Computed values

## ordered In0.5Ga0.5AlO3 (R32)
AM05 results
remark: doubtful
hole mass (harmonic mean over directions): 3.485 m_e

## Al2PAs (R3m)
DFT-LDA results
hole mass (harmonic mean over directions): 0.265 m_e

## indium aluminum gallium phosphide In$_6$AlGaP$_8$ (Pm)
GGA-PBEsol results
hole mass (harmonic mean over directions): 0.161 m_e
energy of mixing from In3AlP4 and In3GaP4 in the R3m structure: 0.436 meV/atom

## barium zirconium titanium oxide Ba$_3$Zr$_2$TiO$_9$ (P$\bar{3}$m1)
GGA-PBE results
remark: doubtful
hole mass (harmonic mean over directions): 1.264 m_e

## HfZrO$_4$ (HZO), 2D sheet
optB88-vdW results
hole mass (harmonic mean over directions): 1.716 m_e

## AuBr (gold(I) bromide) (P4$_2$/ncm), 2D sheet, 4-layer-thick film
rev-vdW-DF2 results
remark: doubtful
hole mass (harmonic mean over directions): 0.445 m_e

## Ga$_8$Se$_5$S$_3$, 2D sheet
GGA-PBE results
remark: doubtful
hole mass (harmonic mean over directions): 2.984 m_e

## InGaAl4N6 (Cm)
DFT-LDA results
remark: doubtful
hole mass (harmonic mean over directions): 0.870 m_e

## InBPSb (P3m1)
WC results
remark: doubtful: the gap is so narrow that the bands may be inverted
hole mass (harmonic mean over directions): 0.185 m_e

## In4TeSeS2 (Pm)
r2SCAN+D3(BJ) results
hole mass (harmonic mean over directions): 0.279 m_e

## magnesium zinc cadmium oxide Mg$_2$Zn$_5$CdO$_8$ (P1)
GGA-PBEsol results
hole mass (harmonic mean over directions): 0.662 m_e
energy of mixing from MgZn3O4 and MgCd3O4 in the Cmc21 structure: 10.94 meV/atom

## 3R-MoS2 (R3m)
vdW-DF2 results
hole mass (harmonic mean over directions): 0.839 m_e
lab value: MoS2 (2H, P63/mmc): hole mass = 0.8 m_e (in the basal plane, 20 K, ARPES)

## Y$_2$ScInAl$_8$N$_{12}$ (Cm)
TPSS results
hole mass (harmonic mean over directions): 1.497 m_e

## alpha-vanadium pentoxide (Pmmn), 2D sheet, 2-layer-thick film
PBE+D3(BJ) results
remark: doubtful
hole mass (harmonic mean over directions): 4.755 m_e

## H4CdZnO4 (P2/m)
rev-vdW-DF2 results
hole mass (harmonic mean over directions): 1.237 m_e

## CdBi2O6 (Pmn21)
r2SCAN meta-GGA results
remark: doubtful: the gap is so narrow that the bands may be inverted
hole mass (harmonic mean over directions): 2.507 m_e

## CrPS$_4$ (chromium thiophosphate) (C2/m), 2D sheet, 1 layer thick
DFT-LDA results
hole mass (harmonic mean over directions): 0.960 m_e
largest spin moment on one atom: 2.897 μB

## In$_8$Al$_4$P$_{10}$SbAs (Cm)
PBE+D3 results
hole mass (harmonic mean over directions): 0.183 m_e
energy of mixing from In4Al2P5As and In4Al2P5Sb in the Pm structure: 0.951 meV/atom

## scandium gallium aluminum oxide ScGaAl$_2$O$_6$ (R3)
r2SCAN+rVV10 results
remark: doubtful
hole mass (harmonic mean over directions): 4.375 m_e

## ScBiSb$_2$Te$_6$ (Pm)
DFT-LDA results
remark: doubtful
hole mass (harmonic mean over directions): 0.136 m_e

## Bi$_2$Sb$_2$Se$_3$Te$_3$ (Cm)
WC results
hole mass (harmonic mean over directions): 0.427 m_e

## scandium indium oxide ScIn$_3$O$_6$ (R3)
GGA-PBEsol results
remark: doubtful
hole mass (harmonic mean over directions): 1.998 m_e

## Si$_6$SnGe$_5$ (P31m)
GGA-PBE results
hole mass (harmonic mean over directions): 0.162 m_e
shear modulus (Hill average): 52.04 GPa
Young's modulus (Hill average): 125.0 GPa
highest zone-centre vibration of the computed cell: 395.8 cm⁻¹
Poisson's ratio (Hill average): 0.201
Vickers hardness (empirical estimate): 7.858 GPa

## InGa$_2$Al$_2$As$_4$P (Cm)
WC results
hole mass (harmonic mean over directions): 0.130 m_e

## Mg2CdHg2S2Te3 (Cm)
DFT-LDA results
hole mass (harmonic mean over directions): 0.448 m_e
energy of mixing from Cd3Hg2S2Te3 and Mg3Hg2S2Te3 in the Cm structure: -3.456 meV/atom

## Au$_6$CdZrSe$_3$S$_3$ (R3)
GGA-PBEsol results
remark: doubtful: the gap is so narrow that the bands may be inverted
hole mass (harmonic mean over directions): 0.761 m_e

## In$_3$Al$_3$SbP$_2$As$_3$ (P31m)
GGA-PBE results
hole mass (harmonic mean over directions): 0.141 m_e
shear modulus (Hill average): 31.03 GPa
Young's modulus (Hill average): 79.03 GPa
highest zone-centre vibration of the computed cell: 375.9 cm⁻¹
energy of mixing from InAlPAs and InAlSbAs in the P3m1 structure: -7.927 meV/atom
Poisson's ratio (Hill average): 0.274

## 1T-tin diselenide (P$\bar{3}$m1), 2D sheet, 2-layer-thick film
MS2 results
hole mass (harmonic mean over directions): 0.347 m_e

## potassium sodium chloride KNa$_2$Cl$_3$ (Immm)
WC results
hole mass (harmonic mean over directions): 1.492 m_e
shear modulus (Hill average): 11.86 GPa
Young's modulus (Hill average): 30.08 GPa
Poisson's ratio (Hill average): 0.268
longitudinal speed of sound in a polycrystal: 4.228 km/s

## In$_2$AlPAs$_2$ (Cm)
PBEsol+D3(BJ) results
hole mass (harmonic mean over directions): 0.082 m_e

## InGaAlPAs$_2$ (Cc)
GGA-PBEsol results
hole mass (harmonic mean over directions): 0.147 m_e
energy of mixing from In2AlPAs2 and Ga2AlPAs2 in the Cm structure: 3.557 meV/atom

## Li$_4$TaBiNb$_2$O$_{12}$ (C2)
GGA-PBEsol results
remark: doubtful
hole mass (harmonic mean over directions): 2.167 m_e